Computed values

MACE-MPA-0 (machine-learned potential) gives ZrTiCo2Cu2In2 (space group P-4m2) a Hill shear modulus of 40.74 GPa, an E_VRH of 111.3 GPa, a C11 of 209.4 GPa, a C12 of 84.45 GPa, a C13 of 123.8 GPa and a C33 of 165.4 GPa.
DFT-PBEsol gives hexagonal LaScO₃ (space group P6̄m2) an average volume per atom of 18.3 Å³ per atom. Measurements on LaScO3 (Pnma) find a volume of 13.31 Å³/atom (diffraction).